Calculated properties

With SOGGA, we obtain for Mg7In (Fm-3m, cubic) a Hill-averaged Poisson ratio of 0.258, an aggregate compressional wave velocity VP of 5.199 km s⁻¹, an isotropic aggregate VS of 2.967 km s⁻¹ and a Debye temperature ΘD from the average sound velocity of 348.3 K. Calculations on Ga3Al4As7 (I-4m2, tetragonal) with LC-ωPBE yield a calculated E_gap of 6.11 eV. With GGA-PBEsol, we obtain for Zn3CdO2S2 (C2, monoclinic) (+1% biaxial strain in the (001) plane) a cell volume per atom of 16.2 Å3/atom. As measured, ZnSnAs2 (I-42d) has a volume of 25.04 Å³/atom (diffraction). With GGA-PBEsol, we obtain for zinc tin diarsenide (R3m, rhombohedral) a cell volume per atom of 24.9 Å3/atom. With r²SCAN, we obtain for Al5P3Bi2 (R3m, rhombohedral) (on the lattice of Al5P3Sb2) an average nearest-neighbor distance of 2.436 Å and an avg. NN distance at the Bi site (4 neighbors) of 2.627 Å. In experiments on unstrained MnFe2Si (L2_1, Fm-3m), the saturation moment per atom is 0.6 μB (5 K, bulk, prepared at 900 C). Calculations on Heusler MnFe2Si (-0.8% biaxial strain in the (110) plane) with DFT-LDA yield a net spin moment of 0.75 μB/atom. With GGA-PBEsol, we obtain for FeNi2HgN (P4/mmm) a lowest optical phonon frequency at Γ (imaginary shown as negative) of 129.8 cm⁻¹. Calculations on Ti2GaN (R3m) with HSE yield a calculated E_gap of 0.00 eV. With r²SCAN, we obtain for 2H-YCuO2 (P63/mmc) (+0.5% biaxial strain in the (0001) plane) a lowest optical phonon frequency at Γ (imaginary shown as negative) of 38.28 cm⁻¹, an ε∞ (isotropic average) of 4.628, a n∞ (orientational average) of 2.151 and a double refraction (ne − no) of -0.158. With GGA-PBEsol, we obtain for CaGa2SiN4 (I-42m, tetragonal) (at 12 GPa) a cell volume per atom of 10.7 Å3/atom. With GGA-PBEsol, we obtain for Ni2Cu2InSn (I4mm, tetragonal) a lowest optical phonon frequency at Γ (imaginary shown as negative) of 92.54 cm⁻¹. Calculations on ZrNbGe2Sb2 (P4mm, tetragonal) with MACE-MPA-0 (machine-learned potential) yield a lowest optical phonon frequency at Γ (imaginary shown as negative) of 100.4 cm⁻¹.